Simulation summary

Compound; Space group; Case; Functional; Volume [Å³/atom]; experiment
CdI2-type GeI2; P-3m1; +0.75% (0001) biaxial strain; LDA; 33; unstrained GeI2 (P-6m2): volume 32.94 Å³/atom (diffraction)